HSE03 predicts that AlCo2Ni (space group P4/mmm) has a calculated VBM–CBM gap of 0.00 eV.

HSEsol gives beta-GaN a calculated VBM–CBM gap of 2.94 eV. Experimentally, it has a band gap of 3.3 eV (cubic).

B1WC gives PbCdSe2 (space group R3m) (on the lattice of PbHgSe2) a calculated VBM–CBM gap of 1.78 eV.

mBEEF gives Ga3AlPAs3 (space group Pmm2) (+1% biaxial strain in the (001) plane) (remark: doubtful: the cell may not be fully relaxed) a calculated VBM–CBM gap of 1.34 eV.

HSE06 predicts that MoAl2 (space group Pmmn) has a calculated VBM–CBM gap of 0.00 eV. When MoAl2 (phase not stated) is measured, the band gap is 0 eV (metallic, no gap).

HSE06 predicts that AlAs4Ga2In (space group Pmm2) has a calculated VBM–CBM gap of 1.26 eV.

HSE06 predicts that Hf2PtH2 (space group I4/mmm) has a calculated VBM–CBM gap of 0.00 eV.

PBEsol gives CdSnTe2 (space group R-3m) (in the PbSnTe2 lattice) a calculated VBM–CBM gap of 0.00 eV.

HSE06+D3(BJ) predicts that In2S5SeY2 (space group Cm) has a calculated VBM–CBM gap of 1.67 eV.

M06-HF predicts that tetradymite (Bi2STe2) (under +1.12% shear between [1-100] and [0001]) has a calculated VBM–CBM gap of 5.21 eV. Experimentally, unstrained Bi2STe2 (R-3m) has a band gap of 0.22 eV (polycrystal, from the Seebeck coefficient against temperature).

HSEsol+SOC gives Hf3PtSe8 (space group P-3m1) (-1.6% biaxial strain in the (0001) plane) a calculated VBM–CBM gap of 0.60 eV.

rSCAN predicts that KLi2F3 (space group Immm) (+0.8% biaxial strain in the (010) plane) has a calculated VBM–CBM gap of 7.94 eV.